- α-cristobalite GeO2 [P41212], +3% biaxial strain in the (110) plane: r²SCAN volume 15.4 Å^3/atom; vs measured: unstrained GeO2 (P42/mnm): volume = 9.20 Å³/atom (diffraction)
- Ga₂Ni₄HfY [P6̄m2, hexagonal]: SevenNet-l3i5 (machine-learned potential) volume 15.5 Å^3/atom
- MgRuY₂ [P4/mmm, tetragonal]: r²SCAN volume 24.2 Å^3/atom
- MoCuAl4 [P4/mmm]: r²SCAN volume 17.0 Å^3/atom
- InGa3Te3S [P3m1], -1% biaxial strain in the (0001) plane: HSE06+D3 volume 29.5 Å^3/atom
- MgBaGe [F4̄3m, cubic]: LDA volume 30.7 Å^3/atom; vs measured: MgBaGe (P4/nmm): volume = 28.42 Å³/atom (diffraction)
- CsK2Rb2F5 [C2/m]: r²SCAN volume 21.9 Å^3/atom
- Ni₄ScMg [F4̄3m, cubic]: LDA volume 12.4 Å^3/atom
- In2SnTeO8 [Cmmm], at 2 GPa: SCAN+rVV10 volume 12.2 Å^3/atom
- ThCr2Si2-type Ir₂GdSi₂, (001)-plane biaxial strain: +2%: HSEsol volume 16.6 Å^3/atom
- SnSb₂S₂Te₂ [R3m, rhombohedral], uniaxial strain ∥ [11̄00]: +2.4%: rVV10 volume 29.8 Å^3/atom
- V₃Nb₂HfN₆ [P312, trigonal]: GGA-PBEsol volume 9.8 Å^3/atom
- Pb3Hg2ZnS6 [P3m1]: MS0 volume 29.0 Å^3/atom
- SnNi₂Zr₂ [Cmmm, orthorhombic], (010)-plane biaxial strain: +1.5%: LDA volume 16.9 Å^3/atom; vs measured: unstrained SnNi2Zr2 (P4/mbm): volume = 17.05 Å³/atom (diffraction)
- SnLa₂BaO₆ [R3, rhombohedral], uniaxial strain ∥ [0001]: -3%: GGA-PBEsol volume 16.3 Å^3/atom
- Hf2Mn3Ir [R-3m], -2% biaxial strain in the (11-20) plane: HSE (remark: not the ground state) volume 16.4 Å^3/atom
- YSbO₂F₂ [P4̄m2, tetragonal]: LDA volume 12.9 Å^3/atom
- ordered Mg₀.₅Cd₀.₂₅Zn₀.₂₅O [P4̄m2, tetragonal], uniaxial strain ∥ [001]: -0.5%: BLYP volume 13.6 Å^3/atom
- W₅Nb₂ [R3̄m, rhombohedral], (0001)-plane biaxial strain: +0.5%: r²SCAN volume 16.5 Å^3/atom
- W₃Ti₂C₂N₃ [P3m1, trigonal]: GGA-PBEsol volume 10.0 Å^3/atom
- Sc3Zn2Ga [P-3m1]: LDA volume 17.4 Å^3/atom
- Cu₂Ti₃ [I4/mmm, tetragonal], at 4 GPa: EAM (force field) volume 14.9 Å^3/atom
- B20 NiSi [P213]: WC volume 11.2 Å^3/atom; vs measured: NiSi (Pnma): volume = 12.10 Å³/atom (diffraction)
- HfTiNbCu [P4mm]: GGA-PBEsol volume 16.6 Å^3/atom
- ZnBeS₂ [I4̄2d, tetragonal]: r²SCAN volume 16.8 Å^3/atom
- GaAlBaTe₄ [P4̄2m, tetragonal]: GGA-PBEsol volume 33.8 Å^3/atom
- Fr2MgH4 [I4/mmm]: SOGGA volume 19.1 Å^3/atom
- In4GeS3 [I4/mmm]: PET-MAD-S 1.6 (machine-learned potential) volume 22.1 Å^3/atom
- Al₉WTi₂ [Fmmm, orthorhombic]: r²SCAN volume 15.3 Å^3/atom
- GaAs [P4₂/mnm, tetragonal], (001)-plane biaxial strain: +2.4%: r2SCAN+D4 volume 24.6 Å^3/atom; vs measured: unstrained GaAs (F-43m): volume = 22.59 Å³/atom (diffraction)
- Bi₂Zn₂Sr [P3̄m1, trigonal]: PET-MAD-S 1.6 (machine-learned potential) volume 29.4 Å^3/atom
- Ba2ZnAl7 [P-4m2]: GGA-PBEsol volume 22.6 Å^3/atom